Simulation summary

formula; symmetry; system; theory; average volume per atom [Å^3/atom]; experimental value
C6H14N2; P21/c; +2.25% biaxial strain in the (001) plane; r²SCAN+D3(BJ); 7.7; unstrained C6H14N2 (P21/c): volume = 8.56 Å³/atom (170 K, diffraction)
LaGe3; P63/mmc; -; PBEsol; 21.1; -
Ag2AuBa3Mg6Pt3; Fmm2; +3% (010) biaxial strain; PBEsol; 24.4; -
BaN3W; C2/m; -; r2SCAN; 16.9; -
Ga2B3N5; Cm; -1.5% biaxial strain in the (010) plane; PBEsol; 7.6; -
beta-CCuNS; R3m; -1% (10-10) biaxial strain; HSE06; 17.9; unstrained CCuNS (Pbca): volume = 16.53 Å³/atom (diffraction)
Al5Ga2P7; R3m; -; GFN1-xTB (tight binding); 21.7; -
Ta5W4Mo; P4/mmm; -; r²SCAN-L; 17.0; -
MoN2Ta3; P3m1; -; r²SCAN+rVV10; 13.0; -
TiNb3Co7Cu; R3m; -3% uniaxial strain along [11-20]; r2SCAN; 12.3; -
tetrafluorobenzene; P21/c; under 6 GPa pressure; r²SCAN+rVV10; 8.6; C6H2F4 (P21/c) at ambient pressure: volume = 11.81 Å³/atom (173 K, diffraction)
Ag5Cu3; I4mm; -1% uniaxial strain along [100]; PBEsol; 14.7; -
F6FeNb; Fm-3m; under 3 GPa pressure; PET-OMat-S (machine-learned potential); 16.4; F6FeNb (R-3) at ambient pressure: volume = 14.92 Å³/atom (diffraction)
Al3Ga3P4Sb2; P3m1; -; HSE06; 23.2; -
C3H20N4O10; Fmm2; -; r²SCAN+D3(BJ)-ATM; 7.8; volume = 8.10 Å³/atom (diffraction)
Co3Pt2Rh3; Pmm2; -; MACE-MPA-0 (machine-learned potential); 13.6; -